{"formula": "tetragonal BiAsO4", "sg": "I41/amd", "case": "on the lattice of BiTaO4", "xc": "LC-ωPBE", "theoretical smallest direct gap [eV]": 9.636, "median energy of the optical transitions [eV]": 13.62}
{"formula": "InGaAl5P7", "sg": "R3m", "xc": "hybrid DFT (HSE06)", "theoretical smallest direct gap [eV]": 2.348, "hole mass (harmonic mean over directions) [m_e]": 0.392}
{"formula": "cinnabar (HgS)", "sg": "P3221", "case": "+1.5% shear strain between [1-100] and [11-20]", "xc": "rev-vdW-DF2", "theoretical smallest direct gap [eV]": 1.170, "measured": "unstrained HgS (α (cinnabar, hexagonal), P3121): band gap 2.0 eV"}
{"formula": "KCN5O2", "sg": "Cc", "xc": "hybrid DFT (HSE06)", "theoretical smallest direct gap [eV]": 4.332}
{"formula": "wurtzite InP", "sg": "P63mc", "case": "-0.8% biaxial strain in the (10-10) plane", "xc": "RS-DDH", "theoretical smallest direct gap [eV]": 1.274, "measured": "InP (P63mc): band gap 1.42 eV (nanostructure, 300 K, photoluminescence)"}
{"formula": "Ag2In2Te3Se", "sg": "Pc", "xc": "v2-sregTM", "theoretical smallest direct gap [eV]": 0.582}
{"formula": "Ge2SnCl7F", "sg": "Cm", "xc": "hybrid DFT (HSE06)", "theoretical smallest direct gap [eV]": 2.763, "hole mass (harmonic mean over directions) [m_e]": 1.010}
{"formula": "trigonal B2Se3", "sg": "P3121", "xc": "PBE0@PBE", "theoretical smallest direct gap [eV]": 3.275}
{"formula": "triclinic C8H12S4", "sg": "P-1", "case": "at 1.5 GPa", "xc": "TASK", "theoretical smallest direct gap [eV]": 1.926}
{"formula": "ferroelectric LiTaO3", "case": "-1% uniaxial strain along [1-100]", "xc": "hybrid DFT (HSE06)", "theoretical smallest direct gap [eV]": 5.330, "hole mass (harmonic mean over directions) [m_e]": 2.417, "energy relative to the unstrained cell [meV/atom]": 0.824, "uniaxial stress, positive in tension [GPa]": -2.216, "measured": "unstrained LiTaO3 (R3c): smallest direct gap 4.9 eV (298 K)"}
{"formula": "hexagonal SnC", "sg": "P63/mmc", "xc": "DFT-LDA", "remark": "doubtful: the gap is so narrow that the bands may be crossed or inverted", "theoretical smallest direct gap [eV]": 0.201}
{"formula": "Ruddlesden–Popper K3Cd2F7", "sg": "I4/mmm", "xc": "GW (G₀W₀@HSE06)", "theoretical smallest direct gap [eV]": 8.803, "median energy of the optical transitions [eV]": 19.10}
{"formula": "triclinic C4H20Cl6Ir2O6", "sg": "P-1", "case": "-1.6% biaxial strain in the (001) plane", "xc": "rVV10", "theoretical smallest direct gap [eV]": 1.932}
{"formula": "monoclinic Na4K2I5Cl", "sg": "C2/m", "case": "+3.6% shear strain between [010] and [001]", "xc": "DSH", "remark": "doubtful: the differences between the cells may be largely numerical noise or rounding", "theoretical smallest direct gap [eV]": 5.892}
{"formula": "monoclinic Ba2LaNbO6", "sg": "C2/m", "case": "+3% uniaxial strain along [010], other dimensions held", "xc": "B1WC", "theoretical smallest direct gap [eV]": 4.514}
{"formula": "tetragonal K5AgO2Se", "sg": "P4/mmm", "xc": "DFT (r2SCAN)", "theoretical smallest direct gap [eV]": 1.962}
{"formula": "ZnTe", "sg": "I4/m", "xc": "DFT (PBEsol)", "theoretical smallest direct gap [eV]": 1.127, "measured": "ZnTe (F-43m): band gap 2.26 eV"}
{"formula": "monoclinic ScLu5N6", "sg": "C2/m", "xc": "HSEsol", "theoretical smallest direct gap [eV]": 1.437}
{"formula": "monoclinic InGaAl4Sb4As2", "sg": "Cm", "xc": "revM11", "theoretical smallest direct gap [eV]": 5.170}
{"formula": "orthorhombic YInPb2O7", "sg": "Imma", "xc": "DFT (r2SCAN)", "theoretical smallest direct gap [eV]": 0.703}
{"formula": "cubic Kr", "sg": "Fm-3m", "case": "at 1.5 GPa", "xc": "PBEsol+D3", "theoretical smallest direct gap [eV]": 7.226, "measured": "Kr (solid, Fm-3m) at ambient pressure: band gap 11.6 eV (single crystal)"}
{"formula": "tetragonal PbBiSe2F", "sg": "P4/nmm", "xc": "SCAN+rVV10", "theoretical smallest direct gap [eV]": 0.835}
{"formula": "trigonal AgLi2IrH6", "sg": "P-3m1", "case": "+0.5% biaxial strain in the (0001) plane", "xc": "hybrid DFT (HSE06)", "theoretical smallest direct gap [eV]": 3.840}
{"formula": "rhombohedral Na3LuCl6", "sg": "R3", "xc": "LDA (VWN)", "theoretical smallest direct gap [eV]": 5.002}